First-principles data

alpha-quartz GeO2 (space group P3221) by PBEsol -> formation energy -1.54 eV atom⁻¹; vs measured: formation enthalpy -1.917 eV/atom (hexagonal)
monoclinic VPtS4 (space group #10) by rev-vdW-DF2 -> formation energy -0.65 eV atom⁻¹
trigonal ReMoSSe3 (space group #156) by rVV10 -> formation energy -0.39 eV atom⁻¹
MgCdZn2S4 (space group P3m1), P3m1 order with 10% unlike pairs by PET-OMat-S (machine-learned potential) -> formation energy -0.90 eV atom⁻¹
Ga4Al2P3Bi3 (space group P-4m2) by PBE -> formation energy -0.11 eV atom⁻¹
cubic Cu4NF (space group #215) by SevenNet-l3i5 (machine-learned potential) -> formation energy 0.04 eV atom⁻¹
triclinic ordered Sc0.25In0.25Al0.5N (space group #1), ordering with P1 symmetry, 67% of pairs unlike by PBEsol (remark: doubtful: it includes the strain energy of another functional's geometry) -> formation energy -1.14 eV atom⁻¹
rhombohedral Pb7S4Se3 (space group #166), ordering with R-3m symmetry, 29% of pairs unlike by r2SCAN (remark: doubtful: it includes the strain energy of another functional's geometry) -> formation energy -0.67 eV atom⁻¹
trigonal GeIn3SbS7 (space group #156) by optB86b-vdW (remark: doubtful: it includes the strain energy of another functional's geometry) -> formation energy -0.55 eV atom⁻¹
monoclinic ordered PtNiGe0.5Si1.5 (space group #6) by PBEsol -> formation energy -0.57 eV atom⁻¹
rhombohedral InAlO3 (space group #161) by WC (remark: doubtful: it includes the strain energy of another functional's geometry) -> formation energy -2.31 eV atom⁻¹
tetragonal CaPbTi2O6 (space group #99) by SCAN (remark: doubtful: it includes the strain energy of another functional's geometry) -> formation energy -3.01 eV atom⁻¹
orthorhombic Cs3CuNiO4 (space group #63) by PBE+U -> formation energy -1.29 eV atom⁻¹
tetragonal K2Ca2AsBi (space group #99) by MACE-MPA-0 (machine-learned potential) -> formation energy -0.77 eV atom⁻¹
hexagonal LaIr3Si2 (space group #191) by r2SCAN (remark: doubtful: it includes the strain energy of another functional's geometry) -> formation energy -0.99 eV atom⁻¹
TaNbC2 (space group P-6m2) by LDA -> formation energy -0.43 eV atom⁻¹
monoclinic Zr3TaTe8 (space group #10) by rev-vdW-DF2 (remark: doubtful: it includes the strain energy of another functional's geometry) -> formation energy -0.74 eV atom⁻¹
trigonal ordered W0.5Mo0.5S1.5Se0.5 (space group #156) by LDA -> formation energy -0.94 eV atom⁻¹
orthorhombic ordered GaP0.8As0.2 (space group #44) by SevenNet-l3i5 (machine-learned potential) -> formation energy -0.40 eV atom⁻¹
orthorhombic ordered In0.2Al0.8As0.8Sb0.2 (space group #44) by LDA -> formation energy -0.33 eV atom⁻¹
hexagonal ordered AlIn0.5Ga0.5O3 (space group #187) by r2SCAN (remark: doubtful: it includes the strain energy of another functional's geometry) -> formation energy -2.21 eV atom⁻¹
rhombohedral PbGe9 (space group #160) by PBEsol -> formation energy 0.09 eV atom⁻¹
hexagonal MoPt9 (space group #187) by PET-MAD-S 1.6 (machine-learned potential) -> formation energy -0.03 eV atom⁻¹
orthorhombic ordered In0.2Ga0.8As (space group #44) by PBE -> formation energy -0.32 eV atom⁻¹
trigonal AuInS2 (space group #156) by PBE+D3(BJ) -> formation energy -0.26 eV atom⁻¹
trigonal Ga2AlAs2Sb (space group #156) by PBE -> formation energy -0.30 eV atom⁻¹
trigonal FePt2Ni (space group #156) by LDA (remark: doubtful: it includes the strain energy of another functional's geometry) -> formation energy 0.02 eV atom⁻¹
cubic ordered Si0.5Sn0.5 (space group #225) by r2SCAN (remark: doubtful: it includes the strain energy of another functional's geometry) -> formation energy 0.44 eV atom⁻¹
Cu3Au-type Pt3Sn by MS2 -> formation energy -0.45 eV atom⁻¹; vs measured: formation enthalpy -0.52 eV per atom (give or take 0.022, at 298 K, by direct calorimetry)
trigonal Ge2VSbSe5 (space group #156) by PBE+D2 (remark: doubtful: it includes the strain energy of another functional's geometry) -> formation energy -0.31 eV atom⁻¹
tetragonal YTaO4 (yttrium orthotantalate) (space group #115) by PBE (remark: doubtful: it includes the strain energy of another functional's geometry) -> formation energy -3.07 eV atom⁻¹; vs measured: YTaO4 (M' monoclinic, P2/c): formation enthalpy -2067 kJ/mol, or -3.571 eV/atom (powder, 298 K, oxide melt solution calorimetry with literature oxide enthalpies)
SnGeRhVSe6, sheet by PBE -> formation energy -0.37 eV atom⁻¹